Calculated properties

With DFT (r2SCAN), we obtain for α-YC2 ([001] axis strained by -3%, remaining dimensions unchanged) a density of states within about 0.2 eV of the Fermi energy of 0.230 states/eV per atom, an average vF of 10.11 10⁵ m/s, a polarization-averaged intraband plasma energy of 7.189 eV, a ħω_p,ab of 6.467 eV, an intraband plasma frequency ωp (E ∥ c) of 8.449 eV and a ρ × λ (directional average) of 10.34 10⁻¹⁶ Ω m².

With DFT (r2SCAN), we obtain for tetragonal BPSe4 [No. 82] (remark: doubtful: it includes the strain energy of another functional's geometry) a formation energy per atom of -0.13 eV/atom.

Calculations on Heusler ScPd2Al [Fm-3m] (on the lattice of ScPd2Ga) with rev-vdW-DF2 yield a density of states within about 0.2 eV of the Fermi energy of 0.485 states/eV per atom and an average vF of 6.317 10⁵ m/s.

Calculations on B20 PdAl with DFT-PBE yield a density of states within about 0.2 eV of the Fermi energy of 0.253 states/eV per atom.

With DFT (r2SCAN), we obtain for hexagonal close-packed Li a density of states within about 0.2 eV of the Fermi energy of 0.456 states/eV per atom, an average vF of 8.440 10⁵ m/s, a polarization-averaged intraband plasma energy of 6.776 eV, a ħω_p,ab of 6.771 eV, an intraband plasma frequency ωp (E ∥ c) of 6.787 eV and a ρ × λ (directional average) of 9.791 10⁻¹⁶ Ω m². Experiment gives Li (Im-3m) a plasma energy of 6.4 eV (by fitting optical data) and a plasma energy of 6.4 eV (Drude fit to optical data).

Calculations on AuSn3 [Pm-3m] with DFT-PBE yield a bulk elastic modulus of 60 GPa.

Calculations on tetragonal LaScAs2 [No. 123] with DFT-PBEsol yield a crystal density of 5.627 g/cm³, a mean nearest-neighbour (NN) spacing of 2.896 Å, a mean nearest-neighbour (NN) distance of scandium for a coordination number of 6 of 2.909 Å and a mean nearest-neighbour (NN) distance of lanthanum for a coordination number of 6 of 2.909 Å.

Calculations on cubic TaNb [No. 221] (at the lattice parameters of TaMo) with DFT (r2SCAN) yield a density of states within about 0.2 eV of the Fermi energy of 1.294 states/eV per atom, an average vF of 5.999 10⁵ m/s, a polarization-averaged intraband plasma energy of 9.837 eV and a ρ × λ (directional average) of 3.819 10⁻¹⁶ Ω m².

With DFT (LDA), we obtain for ε-FeSi [P213] (at 12 GPa) (remark: doubtful: the gap is so narrow that the bands may be crossed or inverted) a calculated lowest direct bandgap of 0.142 eV. When FeSi (P213) at ambient pressure is measured, the smallest direct gap is 0.08 eV (single crystal, 4.2 K, infrared reflectivity and THz spectroscopy).

With DFT-PBEsol, we obtain for ZnCSe3 [R-3c] an average volume per atom of 19.8 Å^3/atom.

With DFT (r2SCAN), we obtain for shandite-type Ni3Sn2S2 [No. 166] (biaxially strained by -0.75% in the (0001) plane) a density of states within about 0.2 eV of the Fermi energy of 0.443 states/eV per atom, an energy difference ΔE with respect to the unstrained lattice of 0.789 meV/atom and an average in-plane normal stress (+ tensile, − compressive) of -1.035 GPa.

Calculations on B1 MgS with MACE-MPA-0 (machine-learned potential) yield an average volume per atom of 17.7 Å^3/atom. In the lab, it shows a volume of 17.61 Å³/atom (diffraction).